DFT results

Q: What does DFT (PBE) give for FeSi-type CoSi ((001) plane strained biaxially by -1%)?
A: The total energy per atom referenced to zero strain is 2.861 meV atom⁻¹ and the ⟨σ_∥⟩ (tension positive) is -4.173 GPa.

Task: estimate the DFT (PBE) result for Pb4SSe2Te (R3m).
Answer: theoretical VBM–CBM gap 0.5 eV

Q: What does DFT (PBE) give for GeSnSe4 (Imma) (on the lattice of TiSnSe4)?
A: The theoretical VBM–CBM gap is 0.0 eV.

Q: What does MACE-MPA-0 (machine-learned potential) give for Zn2SiO4 (I4/mmm)?
A: The minimum optical phonon frequency ω_min at the Γ point (imaginary modes negative) is -177.9 cm⁻¹.

Q: What does DFT (PBEsol) give for Mo3Ti3C4Si2 (P3m1)?
A: The V/N is 12 Å3/atom.

Q: What does r2SCAN meta-GGA give for La2YAl3O9 (P4/mmm) (+1.5% biaxial strain in the (001) plane)?
A: The V/N is 11 Å3/atom.

Q: What does DFT (PBEsol) give for Ge2STe (Pm) (+4.5% [001]/[010] shear strain)?
A: The total energy per atom referenced to zero strain is 1.549 meV atom⁻¹ and the shearing stress is 0.449 GPa.

Q: What does DFT (PBE) give for TaGa (Cmmm) (-1.5% strain applied along the [010] axis)?
A: The minimum optical phonon frequency ω_min at the Γ point (imaginary modes negative) is 56.25 cm⁻¹.

Q: What does DFT (PBE) give for SnGeSi2O8 (Immm)?
A: The theoretical VBM–CBM gap is 2.2 eV.

Q: What does DFT (PBEsol) give for TiSnC2 (R-3m) (external pressure of 6 GPa)?
A: The density of states N(E) averaged over approximately E_F ± 0.2 eV is 0.205 states/eV per atom and the mean carrier speed at the Fermi energy is 5.197 10⁵ m/s.

Task: estimate the PBE+D3(BJ) result for sulphotsumoite (Bi3Te2S) (under biaxial strain of -2.4% in the (0001) plane, other dimensions fixed).
Answer: minimum optical phonon frequency ω_min at the Γ point (imaginary modes negative) 22.29 cm⁻¹

Task: estimate the PET-OMat-S+D3(BJ) (machine-learned potential) result for 4H-SiC (P6_3mc) ((0001) plane strained biaxially by -2.4%).
Answer: V/N 10 Å3/atom
Measurements on unstrained SiC (R3m) find a volume of 10.35 Å³/atom (diffraction).

Task: estimate the DFT (PBE) result for AlLiNa2H6 (Fm-3m) (-1% strain applied along the [110] axis) (remark: doubtful).
Answer: hole effective mass m_h* harmonically averaged over directions 0.630 m₀

Q: What does DFT (PBE) give for AlInSc4N6 (C2/m) (-1% strain applied along the [001] axis) (remark: without LO-TO splitting)?
A: The highest-frequency Γ mode without LO–TO splitting is 669 cm⁻¹.

Q: What does r2SCAN meta-GGA give for a two-dimensional crystal of FeBr2 (ε_biax = +1% in plane)?
A: The magnetic moment per atom is 1.3 μ_B/atom.

Q: What does DFT (PBE) give for TaHfSi2 (Pmm2) (external pressure of 2.5 GPa)?
A: The density of states N(E) averaged over approximately E_F ± 0.4 eV is 0.462 states/eV per atom.

Q: What does HSE06 hybrid DFT give for InAl2YN4 (P2/m) (same cell size and shape as YSc2InN4)?
A: The theoretical minimum vertical band gap is 1.615 eV.

Q: What does DFT (PBEsol) give for Th2Ag (I4/mcm)?
A: The elastic constant C44 is 35.56 GPa, the Poisson's ratio (Hill) is 0.341, the v_L (polycrystal) is 3.207 km/s, the isotropic aggregate V_S is 1.577 km/s and the Debye temperature from elastic wave velocities is 176.2 K.

Task: estimate the MACE-MPA-0 (machine-learned potential) result for Co2LuGeSi (I4mm).
Answer: B_0 141 GPa

Q: What does DFT (PBE) give for SnHfZn2N4 (Pc)?
A: The CBM effective mass is 0.21 m₀.

Task: estimate the MACE-MPA-0 (machine-learned potential) result for Ge3C (P-4m2) (under biaxial strain of +2.4% in the (110) plane, other dimensions fixed).
Answer: total energy per atom referenced to zero strain 12.92 meV atom⁻¹ and ⟨σ_∥⟩ (tension positive) 4.660 GPa

Q: What does DFT (PBE) give for GaFeCa (P-3m1)?
A: The magnetic moment per atom is 0.0 μ_B/atom.

Q: What does DFT (PBE) give for MgHfSi2O7 (C2) (-1.5% uniaxial strain along [010])?
A: The total energy per atom referenced to zero strain is 1.441 meV atom⁻¹ and the σ (uniaxial, tension positive) is -2.444 GPa.

Task: estimate the GFN1-xTB (tight binding) result for AlB3N3As (Imm2) (remark: doubtful: it relaxed to a cell whose proportions differ from the given one's by over 8%; without LO-TO splitting).
Answer: highest-frequency Γ mode without LO–TO splitting 1164 cm⁻¹

Task: estimate the DFT (PBEsol) result for Al3InO6 (R3) ((0001) plane strained biaxially by -2%).
Answer: lattice constant a 4.865 angstrom, c 13.49 angstrom, D_calc 5.254 g/cm^3, average nearest-neighbor distance 1.878 angstrom, minimum first-shell coordination distance d_min of In 2.046 angstrom and first-shell In bond distance (max.) 2.264 angstrom

Task: estimate the DFT-LDA result for ZnMgSSe (R3m).
Answer: Voigt–Reuss–Hill shear modulus 48.16 GPa, aggregate Young's modulus Y (VRH) 121.5 GPa, elastic constant C11 148.7 GPa, elastic constant C12 57.22 GPa and elastic constant C13 50.66 GPa

Task: estimate the DFT-LDA result for Bi2Mg2Ba (P-3m1) (remark: without LO-TO splitting).
Answer: highest-frequency Γ mode without LO–TO splitting 229 cm⁻¹

Q: What does DFT (PBE) give for In2SeS (P-3m1)?
A: The CBM effective mass is 0.10 m₀.

Task: estimate the WC result for Cu3TeS3Cl (R3m) (+3% [1-100]/[11-20] shear strain).
Answer: hole effective mass m_h* harmonically averaged over directions 0.823 m₀

Task: estimate the DFT (PBE) result for CuSb2Au (Cmmm) (remark: without LO-TO splitting).
Answer: highest-frequency Γ mode without LO–TO splitting 180 cm⁻¹

Q: What does DFT-LDA give for In3Au2Sb (R3m) ((0001) plane strained biaxially by +2%)?
A: The density of states N(E) averaged over approximately E_F ± 0.2 eV is 0.386 states/eV per atom.

Q: What does DFT (PBE) give for ZnCd2MgSe4 (I-4) ((001) plane strained biaxially by +2.4%)?
A: The CBM effective mass is 0.10 m₀.